First-principles data

1. orthoferrite samarium ferrite (space group Pnma): PBE+D3 length of lattice vector a 5.665 angstrom, b lattice parameter 7.676 angstrom, cell length c 5.357 angstrom [experimental value: a = 5.402, b = 5.591, c = 7.711 Å (orthorhombic perovskite, 300 K, Pbnm setting, powder XRD, on the paper's own axes)]
2. diantimony trioxide (space group Fd-3m): PBE0 cell volume per atom 18.9 A^3/atom [experimental value: volume = 17.17 Å³/atom (diffraction)]
3. holmium manganite (space group P63cm): AM05 length of lattice vector a 6.042 angstrom, cell length c 11.378 angstrom [experimental value: a = 6.141, c = 11.412 Å (hexagonal)]
4. neodymium dititanate (space group P21): B3LYP ε∞ 4.62
5. eulytite (bismuth orthosilicate): optB88-vdW ΔHf -2.19 eV/atom
6. Cs2ZnGe3S8 (space group P21/c): r2SCAN-L (remark: it relaxed far from the starting structure) ΔHf -0.83 eV/atom
7. uranium disilicide (space group I41/amd): r2SCAN+rVV10 ΔHf -0.40 eV/atom [experimental value: formation enthalpy = -128.1 kJ/mol (tellurium reaction calorimetry)]
8. LiLuF4 (space group I41/a): SCAN ΔHf -4.01 eV/atom
9. chalcopyrite cadmium silicon diarsenide (space group I-42d), r2SCAN-optimized structure: G₀W₀@HSE06 calculated band gap 1.66 eV [experimental value: band gap = 1.55 eV (chalcopyrite, 298 K, direct)]
10. orthorhombic barium diiodide: PET-OMATPES (a learned potential that was trained on r2SCAN), at its own relaxed structure and not DFT's ΔHf -2.14 eV/atom [experimental value: formation enthalpy = -602 kJ/mol (298 K)]
11. orthorhombic chromium monoarsenide: PBEsol (remark: in its own antiferromagnetic order) magnetization M 0.00 μB/atom [experimental value: CrAs (zincblende, F-43m): saturation moment per atom = 1.5 μB (film, 300 K, epitaxial on GaAs(001), field in plane, SQUID magnetometry)]
12. cubic cadmium(II) fluoride: PET-MAD, Reuss's bound at 300 K, on a structure that the potential relaxed and DFT didn't bulk elastic modulus 103 GPa [experimental value: bulk modulus = 105.4 GPa (adiabatic)]
13. Rb4Ge(P2Se6)2 (space group Pca21): vdW-DF3-opt2 cell volume per atom 29.2 A^3/atom [experimental value: volume = 30.18 Å³/atom (293 K, diffraction)]
14. CuAl2-type Zr2Ni: PBE modulus of elasticity in shear (isotropic) 19.7 GPa, polycrystalline Young's modulus E 56.1 GPa, effective isotropic Poisson ratio 0.422, C11 160 GPa, C12 125 GPa, C13 88.2 GPa [experimental value: C11 = 159 GPa (CuAl2 (C16) type), C12 = 128.2 GPa (single crystal, 293 K), C13 = 85.7 GPa (single crystal, 293 K); Zr2Ni (I4/mcm): Young's modulus = 76.82 GPa (polycrystal, film, nanoindentation)]
15. orthorhombic LuFeO3: PBEsol cell volume per atom 10.7 A^3/atom [experimental value: volume = 10.94 Å³/atom (diffraction)]
16. B3 beryllium selenide: PBE calculated band gap 2.67 eV [experimental value: band gap = 4.3 eV (adamantine, 300 K)]
17. cerium hexaboride (space group Pm-3m): PBE0 length of lattice vector a 4.125 angstrom [experimental value: a = 4.14 Å (polycrystal)]
18. scheelite-type calcium molybdenum oxide: HSE06 cell volume per atom 13.1 A^3/atom [experimental value: volume = 12.99 Å³/atom (298 K, diffraction)]
19. Cs2AgVS4 (space group Fddd), cell and ions relaxed in r2SCAN+rVV10: evGW0 calculated smallest direct gap 3.47 eV
20. α-elemental tin (space group Fd-3m): HSE06+D3 modulus of elasticity in shear (isotropic) 28.6 GPa, polycrystalline Young's modulus E 71.9 GPa, effective isotropic Poisson ratio 0.256, C11 75.5 GPa, C12 35.8 GPa, C13 35.8 GPa [experimental value: C11 = 69 GPa (cubic, single crystal), C12 = 29.3 GPa (gray tin); Sn (I41/amd): Young's modulus = 55 GPa (polycrystal, rolled); Sn (beta (white tin), I41/amd): Poisson's ratio = 0.33; Sn (β, I41/amd): shear modulus = 18 GPa]
21. chromite (FeCr2O4): PBE+U magnetization M 0.29 μB/atom [experimental value: saturation moment per atom = 0.12 μB (spinel)]
22. vanadium(III) oxide chloride (space group Pmmn), at the r2SCAN+U+rVV10 geometry: G₀W₀@r2SCAN+U with spin-orbit coupling calculated band gap 2.53 eV [experimental value: band gap = 2.0 eV (bulk)]
23. AlB2-type magnesium diboride: PBEsol (remark: the same as without the splitting, since it is a metal in PBEsol) top Γ-point phonon frequency ν_max with the long-range dipole-dipole (LO-TO) correction 692 cm-1
24. rocksalt strontia: RPBE C33 138 GPa, C44 53.5 GPa, C66 53.5 GPa [experimental value: C44 = 56 GPa (NaCl type, single crystal, 298 K, adiabatic)]
25. Ba3GeS5 (space group Pnma): PBE+D3 ΔHf -1.71 eV/atom
26. K2ZnSn2Se6 (space group P4/ncc): RPBE (remark: it relaxed far from the starting structure) ΔHf -0.72 eV/atom
27. orthoferrite TmFeO3: PBE (remark: 4f levels left out) calculated smallest direct gap 0.55 eV
28. stannite-type CCoTS: r2SCAN (remark: the highest polar mode's) zone-center TO phonon frequency 343 cm-1
29. lithium trihydrogen selenite (space group Pc): r2SCAN calculated smallest direct gap 4.88 eV [experimental value: optical gap = 4.9 eV (single crystal, 293 K, optical absorption edge)]
30. Bi2Hg3S2Cl8 (space group C2/m): r2SCAN cell volume per atom 27.4 A^3/atom [experimental value: volume = 26.40 Å³/atom (293 K, diffraction)]
31. Cs2ZnGe3Te8 (space group P212121): r2SCAN+D4 ΔHf -0.48 eV/atom
32. calcium aluminum silicon nitride (space group Cc): optB88-vdW ΔHf -1.53 eV/atom